At the PBE level, wurtzite tin carbide shows a calculated minimum direct band gap of 0.824 eV.
At the r2SCAN level, Ga4C3 (space group No. 166) shows a calculated minimum direct band gap of 1.491 eV.
At the r²SCAN+D3(BJ)-ATM level, In3GaSe4 (space group No. 8) (+2.4% uniaxial strain along [010]) shows a calculated minimum direct band gap of 0.679 eV.
At the revPBE level, BST50 (BaSrTi2O6) (space group No. 225) (-3% biaxial strain in the (111) plane) shows a calculated minimum direct band gap of 1.780 eV. In experiments on BaSrTi2O6 (alloy, Pm-3m), the smallest direct gap is 3.96 eV (film, optical transmittance).
According to HSE06, ScGa2AlN4 (space group P3m1) (at 16 GPa) has a calculated minimum direct band gap of 4.173 eV.
At the PBE level, GeSiO4 (space group Cmmm) (+3% shear strain between [010] and [100]) shows a calculated minimum direct band gap of 2.722 eV.
According to PBE0@PBE, PbSb2O6-type calcium metaantimonate has a calculated minimum direct band gap of 5.426 eV.
According to r²SCAN+D3(BJ), AlB5N6 (space group No. 38) has a calculated minimum direct band gap of 3.418 eV.
At the GW (G₀W₀@PBE) level, lanthanum aluminate (LaAlO3) (space group No. 156) (on the lattice of LaScO3) shows a calculated minimum direct band gap of 3.121 eV. In the lab, unstrained LaAlO3 (perovskite, R-3c) shows a band gap of 5.6 eV.
At the HSE06 level, Bi4S3Te3 (space group No. 160) shows a calculated minimum direct band gap of 0.541 eV. Experiment gives Bi2Te1.5S1.5 (alloy, R-3m) a band gap of 0.2 eV (ARPES at 10-80 K).
At the SCAN level, V2RuNiSi2 (space group No. 160) (remark: doubtful: the gap is so narrow that the bands may be crossed or inverted) shows a calculated minimum direct band gap of 0.209 eV.
According to PBE0, In5Al2SbAs6 (space group No. 44) has a calculated minimum direct band gap of 1.155 eV.
According to HSE06, Al2NP (space group No. 187) has a calculated minimum direct band gap of 1.522 eV.
According to HSE06, BaPbS2 (space group R-3m) has a calculated minimum direct band gap of 2.450 eV.
According to LDA, GeSi7 (space group No. 12) (-1.5% biaxial strain in the (010) plane) has a calculated minimum direct band gap of 0.509 eV.
According to HSE06@PBE, a free-standing 2D crystal of PbPS3 has a calculated minimum direct band gap of 2.946 eV.